compound & space group & method & result & measured \\
\hline
TeO2 & C2, monoclinic & r2SCAN & bandgap pressure coefficient αP -34.6 meV/GPa; calculated slope of Eg versus the natural logarithm of volume 0.88 eV; calculated aV (lowest direct gap) 1.06 eV; bulk modulus 25.4 GPa & TeO2 (P41212): bulk modulus 46 GPa \\
C6H16F4N2Si & P21, monoclinic & r2SCAN+rVV10 & bandgap pressure coefficient αP 188 meV/GPa; calculated slope of Eg versus the natural logarithm of volume -2.82 eV; calculated aV (lowest direct gap) -3.34 eV; bulk modulus 15.0 GPa & - \\
Ag2CdGeS4 & I-42m, tetragonal & r2SCAN & bandgap pressure coefficient αP 34.5 meV/GPa; calculated slope of Eg versus the natural logarithm of volume -2.13 eV; calculated aV (lowest direct gap) -2.13 eV; bulk modulus 61.6 GPa & - \\
low-temperature monoclinic BiPO4 & - & r2SCAN & bandgap pressure coefficient αP 25.4 meV/GPa; calculated slope of Eg versus the natural logarithm of volume -2.68 eV; bulk modulus 105 GPa & bulk modulus 117 GPa (high-pressure powder X-ray diffraction) \\
Sr2CoTaO6 & Fm-3m, cubic & r2SCAN+U & bandgap pressure coefficient αP 19.8 meV/GPa; calculated slope of Eg versus the natural logarithm of volume -3.77 eV; bulk modulus 191 GPa & - \\
FeV(PO4)2F2 & P-1, triclinic & r2SCAN+U & bandgap pressure coefficient αP 2.0 meV/GPa; calculated slope of Eg versus the natural logarithm of volume -0.11 eV; calculated aV (lowest direct gap) -1.34 eV; relative change in magnetic moment per unit volumetric strain, (dM/M)/(dV/V) 0.01; bulk modulus 54.3 GPa & - \\
CdZnSe2 & Pnma, orthorhombic & r2SCAN+rVV10 & bandgap pressure coefficient αP 50.8 meV/GPa; calculated slope of Eg versus the natural logarithm of volume -2.45 eV; calculated aV (lowest direct gap) -2.45 eV; bulk modulus 48.1 GPa & - \\
barytocalcite BaCa(CO3)2 & - & r2SCAN & bandgap pressure coefficient αP -4.3 meV/GPa; calculated slope of Eg versus the natural logarithm of volume 0.26 eV; calculated aV (lowest direct gap) 0.44 eV; bulk modulus 60.5 GPa & bulk modulus 57 GPa (barytocalcite, monoclinic, single crystal, 300 K, high-pressure single-crystal and powder XRD) \\
CaCl2 & Pbcn, orthorhombic & r2SCAN+rVV10 & bandgap pressure coefficient αP -10.8 meV/GPa; calculated slope of Eg versus the natural logarithm of volume 0.36 eV; calculated aV (lowest direct gap) 0.16 eV; bulk modulus 33.7 GPa & - \\
SrSn3S4 & Pm, monoclinic & r2SCAN+rVV10 & bandgap pressure coefficient αP -71.4 meV/GPa; calculated slope of Eg versus the natural logarithm of volume 2.88 eV; calculated aV (lowest direct gap) 1.34 eV; bulk modulus 40.3 GPa & - \\
Zr2MoO4(PO4)2 & Pbcn, orthorhombic & r2SCAN & bandgap pressure coefficient αP 34.2 meV/GPa; calculated slope of Eg versus the natural logarithm of volume -2.18 eV; calculated aV (lowest direct gap) -2.04 eV; bulk modulus 63.7 GPa & - \\
C2H6NaO3PSe & P21/c & r2SCAN+rVV10 & bandgap pressure coefficient αP -176 meV/GPa; calculated slope of Eg versus the natural logarithm of volume 1.42 eV; calculated aV (lowest direct gap) 1.42 eV; bulk modulus 8.1 GPa & - \\
MnV2SbO8 & Cmmm, orthorhombic & r2SCAN+U & bandgap pressure coefficient αP 13.1 meV/GPa; calculated slope of Eg versus the natural logarithm of volume -3.06 eV; relative change in magnetic moment per unit volumetric strain, (dM/M)/(dV/V) 0.47; bulk modulus 233 GPa & - \\
La2Mo3O12 & P-421m, tetragonal & r2SCAN & bandgap pressure coefficient αP 18.2 meV/GPa; calculated slope of Eg versus the natural logarithm of volume -0.94 eV; calculated aV (lowest direct gap) -0.79 eV; bulk modulus 51.7 GPa & - \\
LiLa(CN2)2 & P21/m, monoclinic & r2SCAN & bandgap pressure coefficient αP 10.4 meV/GPa; calculated slope of Eg versus the natural logarithm of volume -0.85 eV; bulk modulus 81.4 GPa & - \\
Sr3Ag2Fe2O5Se2 & I4/mmm, tetragonal & r2SCAN & bandgap pressure coefficient αP 51.2 meV/GPa; calculated slope of Eg versus the natural logarithm of volume -4.55 eV; calculated aV (lowest direct gap) -4.65 eV; relative change in magnetic moment per unit volumetric strain, (dM/M)/(dV/V) 0.09; bulk modulus 88.9 GPa & - \\
Cu2Ga2Te3Se & C2, monoclinic & r2SCAN+rVV10 & bandgap pressure coefficient αP 72.1 meV/GPa; calculated slope of Eg versus the natural logarithm of volume -4.40 eV; calculated aV (lowest direct gap) -4.40 eV; bulk modulus 61.0 GPa & - \\
FeSc(AsO4)2 & I-4m2, tetragonal & r2SCAN+U & bandgap pressure coefficient αP 28.5 meV/GPa; calculated slope of Eg versus the natural logarithm of volume -4.60 eV; calculated aV (lowest direct gap) -4.58 eV; relative change in magnetic moment per unit volumetric strain, (dM/M)/(dV/V) 0.04; bulk modulus 161 GPa & - \\
Tl2SnF6 & P-3m1, trigonal & r2SCAN & bandgap pressure coefficient αP -95.3 meV/GPa; calculated slope of Eg versus the natural logarithm of volume 3.13 eV; calculated aV (lowest direct gap) 2.81 eV; bulk modulus 32.8 GPa & - \\
BaLaCuO2(BO3) & P4bm & r2SCAN & bandgap pressure coefficient αP 5.2 meV/GPa; calculated slope of Eg versus the natural logarithm of volume -0.59 eV; calculated aV (lowest direct gap) 0.66 eV; relative change in magnetic moment per unit volumetric strain, (dM/M)/(dV/V) 0.01; bulk modulus 114 GPa & - \\
Ag3Sc3TiSe8 & R-3m, rhombohedral & r2SCAN & bandgap pressure coefficient αP -40.7 meV/GPa; calculated slope of Eg versus the natural logarithm of volume 2.38 eV; calculated aV (lowest direct gap) 2.36 eV; bulk modulus 58.5 GPa & - \\
LiLa4CuO8 & Cmmm, orthorhombic & r2SCAN & bandgap pressure coefficient αP 3.6 meV/GPa; calculated slope of Eg versus the natural logarithm of volume -0.54 eV; calculated aV (lowest direct gap) -0.65 eV; bulk modulus 150 GPa & - \\
Ca3Ga2N4 & C2/c & r2SCAN & bandgap pressure coefficient αP 46.1 meV/GPa; calculated slope of Eg versus the natural logarithm of volume -5.36 eV; calculated aV (lowest direct gap) -5.36 eV; bulk modulus 116 GPa & - \\
Mg2MnWO6 & R3, rhombohedral & r2SCAN+U & bandgap pressure coefficient αP -30.1 meV/GPa; calculated slope of Eg versus the natural logarithm of volume 4.43 eV; calculated aV (lowest direct gap) 4.51 eV; relative change in magnetic moment per unit volumetric strain, (dM/M)/(dV/V) 0.12; bulk modulus 147 GPa & - \\
LiCdCoF6 & C2/c, monoclinic & r2SCAN+U & bandgap pressure coefficient αP -10.7 meV/GPa; calculated slope of Eg versus the natural logarithm of volume 0.83 eV; calculated aV (lowest direct gap) 0.66 eV; relative change in magnetic moment per unit volumetric strain, (dM/M)/(dV/V) 0.01; bulk modulus 77.5 GPa & - \\
NaSn4(PO4)3 & R3c, rhombohedral & r2SCAN & bandgap pressure coefficient αP -56.2 meV/GPa; calculated slope of Eg versus the natural logarithm of volume 0.99 eV; calculated aV (lowest direct gap) 0.99 eV; bulk modulus 17.6 GPa & - \\
defect stannite ZnGa2Se4 & - & r2SCAN & bandgap pressure coefficient αP 59.6 meV/GPa; calculated slope of Eg versus the natural logarithm of volume -2.74 eV; calculated aV (lowest direct gap) -2.74 eV; bulk modulus 46.0 GPa & bulk modulus 47 GPa (defect stannite, powder, 300 K, high-pressure X-ray diffraction) \\
Sr2Ga2SiO7 & P21, monoclinic & r2SCAN & bandgap pressure coefficient αP 37.0 meV/GPa; calculated slope of Eg versus the natural logarithm of volume -3.63 eV; calculated aV (lowest direct gap) -3.29 eV; bulk modulus 98.2 GPa & - \\
ReCl3 & R-3m, rhombohedral & r2SCAN+rVV10 & bandgap pressure coefficient αP -175 meV/GPa; calculated slope of Eg versus the natural logarithm of volume 2.12 eV; calculated aV (lowest direct gap) 1.69 eV; bulk modulus 12.1 GPa & - \\
Nb2Ir2GaSb & I-42d, tetragonal & r2SCAN & bandgap pressure coefficient αP -2.9 meV/GPa; calculated slope of Eg versus the natural logarithm of volume 0.55 eV; calculated aV (lowest direct gap) 0.55 eV; bulk modulus 191 GPa & - \\
AgSnSbSe3 & P21/m, monoclinic & r2SCAN+rVV10 & bandgap pressure coefficient αP -68.5 meV/GPa; calculated slope of Eg versus the natural logarithm of volume 1.53 eV; calculated aV (lowest direct gap) 0.09 eV; bulk modulus 22.4 GPa & - \\
AlVO3 & P21/m, monoclinic & r2SCAN+U & bandgap pressure coefficient αP -4.6 meV/GPa; calculated slope of Eg versus the natural logarithm of volume 0.58 eV; calculated aV (lowest direct gap) 0.57 eV; relative change in magnetic moment per unit volumetric strain, (dM/M)/(dV/V) 0.22; bulk modulus 128 GPa & - \\